Task: estimate the GGA-PBE result for the TaNbBi2 (0 1 0) surface (space group Imm2) (5.8 Å thin film).
Answer: calculated band gap 0.00 eV

Task: estimate the r2SCANh result for InGa3SeS3 (space group P3m1).
Answer: calculated band gap 2.15 eV

Q: What does HSE give for the cubic strontium disilicide (0 0 1) surface (8.1 Å thin film)?
A: The calculated band gap is 0.00 eV.
When bulk SrSi2 (P4132) is measured, the band gap is 0.04 eV (infrared optical conductivity).

Task: estimate the LDA result for a 2D form of InSbSe3 (space group R3m) (1L nanosheet).
Answer: calculated band gap 0.68 eV
In experiments on bulk InSbSe3 (Pnma), the band gap is 0.92 eV (optical measurement).

Q: What does r²SCAN give for the (110) surface of zinc-blende SiGe (space group F-43m) (15.9 Å film, hydrogen-capped)?
A: The calculated band gap is 1.10 eV.
As measured, Si0.5Ge0.5 (alloy, amorphous) has an optical gap of 1.43 eV (film, hydrogenated a-Si,Ge:H, about 50 at.% Ge, magnetron sputtered, Tauc plot).

Task: estimate the GGA-PBEsol result for La4N3H2F (space group P2/m).
Answer: calculated band gap 0.93 eV

Q: What does LAK give for the LuSc2N3 (0 1 0) surface (space group Immm) (4.6 Å thin film)?
A: The calculated band gap is 1.10 eV.

Task: estimate the HSE06@PBE result for the corundum-type indium oxide (0001) surface (space group R-3c) (4.8 Å thin film).
Answer: calculated band gap 2.69 eV
Experimentally, bulk In2O3 (corundum (α), R-3c) has an optical gap of 3.7 eV.

Task: estimate the LDA result for the V3CN2 (10-10) surface (space group P-3m1) (5.1 Å thin film).
Answer: calculated band gap 0.00 eV

Q: What does PBE+D3 give for ZnPO3 (space group R3)?
A: The calculated band gap is 1.76 eV.

Q: What does GGA-PBE give for the (1 0 0) face of ZrGe (zirconium monogermanide) (space group Pnma) (14.0 Å thin film)?
A: The calculated band gap is 0.00 eV.
As measured, bulk ZrGe (Pnma) has a band gap of 0 eV (metallic, no gap).

Task: estimate the HSE06@PBE result for a 2D form of rhombohedral tungsten disulfide (4-layer stack).
Answer: calculated band gap 1.51 eV
In experiments on WS2 (R3m), the optical gap is 2.0 eV (nanostructure, 1 layer, 295 K, photoluminescence).

Task: estimate the GGA-PBE result for LiZn2Mn3O8 (space group R3m).
Answer: calculated band gap 0.00 eV

Q: What does LAK give for Ta2O5 (space group Pmmn)?
A: The calculated band gap is 2.90 eV.
When Ta2O5 (phase not stated) is measured, the band gap is 4.2 eV (300 K).

Task: estimate the rSCAN result for ScAlTaNbO8 (space group P2).
Answer: calculated band gap 3.79 eV

Q: What does HSEsol give for Sn6Ge8Si3C3 (space group Pm) (remark: doubtful: the step to a band edge, which was taken from another method's bands, may not hold here)?
A: The calculated band gap is 0.00 eV.